First-principles data

Crystal  Space group  Theory  Volume per atom [Å3/atom]  lab value
KVF6  Fm-3m, No. 225  r2SCAN+U  21.7  -
LiY(BH4)4  P-42m, No. 111  r2SCAN+rVV10  9.4  -
TiCo2Ni  Cmcm, No. 63  DFT-r2SCAN  11.7  -
Sr5Pt2Pb  I4/mcm, No. 140  DFT-r2SCAN  33.0  -
Sr2SiS4  Ama2, No. 40  DFT-PBE  25.8  -
SnI4  P-43m, No. 215  r2SCAN+rVV10  45.0  SnI4 (Pa-3): volume 46.07 Å³/atom (diffraction)
CdCO3  Pnma, No. 62  DFT-r2SCAN  11.8  CdCO3 (R-3c): volume 11.39 Å³/atom (diffraction)
Sr4Fe3CrO8  P4/mmm  DFT-r2SCAN  13.7  -
TlAu2SeBr  P21/m  r2SCAN+rVV10  27.8  -
Eu2FeH6  Fm-3m, No. 225  DFT-r2SCAN  10.7  -
Na3Cr4O8  C2/m  DFT-r2SCAN  10.7  -
wurtzite LiBr  -  DFT-PBE  25.7  LiBr (Fm-3m): volume 20.81 Å³/atom (diffraction)